Calculated properties

| Crystal | Space group | System | Functional | Remark | Result | observed |
|---|---|---|---|---|---|---|
| KNbO3 | Amm2 | +3% shear strain between [001] and [100] | r2SCAN-L | doubtful | hole effective mass (harmonic mean over directions) 1.706 m_0 | - |
| Re5Si | Cmmm | - | r²SCAN | - | calculated band-gap energy 0.00 eV | - |
| ordered Ba0.5Ca0.5SnO3 | R32 | - | LC-ωPBE | - | calculated band-gap energy 8.86 eV | - |
| W<sub>3</sub>VS<sub>4</sub>Se<sub>4</sub> | Imm2 | - | rVV10 | - | V/N 19.9 A^3/atom | - |
| SnAg<sub>2</sub>CaTe<sub>4</sub> | I-42m | - | r²SCAN | - | hole effective mass (harmonic mean over directions) 0.376 m_0 | - |
| Cu<sub>3</sub>AsTe<sub>4</sub> | I-42m | shear strain of +1.5% between the [110] and [001] directions | GGA-PBEsol | - | DOS near E<sub>F</sub> (about ±0.2 eV) 0.376 states/eV per atom; strain energy per atom 0.527 meV/atom; shear stress σ<sub>s</sub> 0.418 GPa | - |
| InNi<sub>4</sub>Ce<sub>2</sub>Si<sub>3</sub> | P-4m2 | - | LAK | doubtful: it includes the strain energy of another functional's geometry | formation enthalpy -0.59 eV per atom | - |
| ZrTeFI | R3m | - | rVV10 | doubtful | CBM effective mass 1.55 m_0 | - |
| Ni4Cu3 | I4/mmm | -0.75% biaxial strain in the (001) plane | r²SCAN | - | ε<sub>zz</sub> (z normal to the (001) plane) 0.979 % | - |
| Ga2Al5P4Bi3 | R3m | - | GGA-PBEsol | - | DOS near E<sub>F</sub> (about ±0.4 eV) 0.144 states/eV per atom; Hill-averaged shear modulus G<sub>H</sub> 28.31 GPa; E<sub>Hill</sub> 73.15 GPa; elastic modulus C<sub>11</sub> 98.57 GPa; elastic modulus C<sub>12</sub> 40.56 GPa; elastic modulus C<sub>13</sub> 32.61 GPa | - |
| Ga<sub>2</sub>B<sub>2</sub>NP<sub>3</sub> | P3m1 | - | r²SCAN | - | V/N 14.2 A^3/atom | - |
| In<sub>3</sub>AlRh<sub>2</sub>Cu<sub>2</sub>Fe<sub>4</sub>Hf<sub>4</sub> | Fmm2 | - | HSE | - | magnetic moment per atom 0.33 μB/atom | - |
| KPF<sub>6</sub> | R-3 | - | evGW0@r2SCAN | - | calculated band-gap energy 13.13 eV | - |
| Zn2Sn2SiO8 | C2/m | - | GGA-PBEsol | doubtful | hole effective mass (harmonic mean over directions) 3.417 m_0 | - |
| SnGeSeTe | Pmmm | - | WC | doubtful: it includes the strain energy of another functional's geometry | formation enthalpy -0.24 eV per atom | - |
| Mn<sub>3</sub>Ge | Pm-3n | keeping the Mo<sub>3</sub>Ge lattice | HSE | - | elastic modulus C<sub>44</sub> 46.74 GPa; largest single-site spin moment (m<sub>max</sub>) 3.947 μB; Poisson's ratio (Hill) 0.250; polycrystalline longitudinal elastic wave velocity v<sub>l</sub> 5.355 km/s; transverse sound velocity v<sub>t</sub> of the polycrystalline aggregate 3.091 km/s; Debye temperature from elastic constants 416.1 K | Mn3Ge (P63/mmc): ordered moment 2.5 μB (for Mn, roughly, at 100 K, by neutron diffraction, on a powder) |
| Ta2ZrTiSi4 | Pm | - | r²SCAN | - | V/N 15.6 A^3/atom | - |
| AgNiB<sub>2</sub>F<sub>8</sub> | P-3m1 | - | GGA-PBEsol | - | spin polarization P close to the Fermi level -83.60 %; largest single-site spin moment (m<sub>max</sub>) 1.099 μB | - |
| C<sub>6</sub>Br<sub>6</sub> | P2<sub>1</sub>/c | - | r2SCAN+D3(BJ) | - | CBM effective mass 0.62 m_0 | - |
| Pd<sub>8</sub>W | I4/mmm | - | GGA-PBEsol | - | DOS near E<sub>F</sub> (about ±0.2 eV) 0.772 states/eV per atom; Hill-averaged shear modulus G<sub>H</sub> 81.92 GPa; E<sub>Hill</sub> 219.0 GPa; elastic modulus C<sub>11</sub> 350.3 GPa; elastic modulus C<sub>12</sub> 128.7 GPa; elastic modulus C<sub>13</sub> 189.2 GPa | - |
| Cr<sub>3</sub>B<sub>4</sub> | Immm | - | r²SCAN | - | cell length a 2.901 angstrom; cell length b 2.927 angstrom; lattice parameter c 12.98 angstrom; density ρ 6.003 g/cm^3; mean nearest-neighbour distance 1.919 angstrom; minimum first-shell coordination distance d<sub>min</sub> of Cr 2.124 angstrom | a = 2.952, b = 2.986, c = 13.02 Å (diffraction, on the paper's own axes), density 5.76 g/cm³ (theoretical density) |
| NiCo<sub>3</sub>Pt | R3m | -1.5% axial strain in the [010] direction | HSE | doubtful: the cell isn't fully relaxed | magnetic moment per atom 1.46 μB/atom | - |
| InSnBa<sub>2</sub> | Cm | - | HSE | doubtful: it includes the strain energy of another functional's geometry | formation enthalpy -0.51 eV per atom | - |
| SnHg3S4 | Amm2 | - | r²SCAN | doubtful: it includes the strain energy of another functional's geometry | energy relative to the I-42m ordering 10.68 meV/atom | - |